Simulation summary

Calculations on monoclinic Ir1 Mo4 Nb2 Pt1 [Pm, #6] with HSE06 hybrid DFT yield a calculated E_gap of 0.00 eV. Calculations on BN [Fmm2] (+4.5% shear strain between [001] and [100]) with TASK yield a calculated E_gap of 4.96 eV. As measured, unstrained BN (hexagonal, P63/mmc) has a band gap of 5.97 eV (bulk). With LAK, we obtain for SiCl3 [R-3] (at 2 GPa) a calculated E_gap of 5.62 eV. Calculations on hexagonal Ge5 Sn1 [P6_3mc, #186] with WC yield a calculated E_gap of 0.00 eV. Calculations on Na2Ga2OSe3 [C2] with HISS yield a calculated E_gap of 3.28 eV. Calculations on TiCu2Al [Fm-3m] (+1.6% biaxial strain in the (001) plane) with HSE06 hybrid DFT yield a calculated E_gap of 0.00 eV. With r2SCAN+SOC, we obtain for rhombohedral Mg1 Pb3 S5 Sn1 [R3m, #160] (-2.4% [0001] uniaxial strain) a calculated E_gap of 0.21 eV. Calculations on trigonal Ag1 Cs1 F6 Hf1 [P312, #149] with HSE12 yield a calculated E_gap of 6.06 eV. Calculations on CdZnSSe [P3m1] (-1.6% biaxial strain in the (0001) plane) with GGA-PBEsol yield a calculated E_gap of 1.06 eV. Experiment gives Cd0.5Zn0.5S0.5Se0.5 (wurtzite, P63mc) a band gap of 2.45 eV (film, 300 K, optical transmission). Calculations on Ni2RhAl [P4/mmm] with HSE06 hybrid DFT (remark: doubtful: it relaxed to a cell whose proportions differ from the given one's by over 8%) yield a calculated E_gap of 0.00 eV. Calculations on trigonal Ba1 La1 Si2 Zn2 [P-3m1, #164] (+2% (0001) biaxial strain) with HSE06 hybrid DFT yield a calculated E_gap of 0.00 eV. With DFT-LDA, we obtain for monoclinic C2 Si3 [Cm, #8] ((001) in-plane biaxial strain of +1.6%, no out-of-plane cell relaxation) a calculated E_gap of 0.00 eV.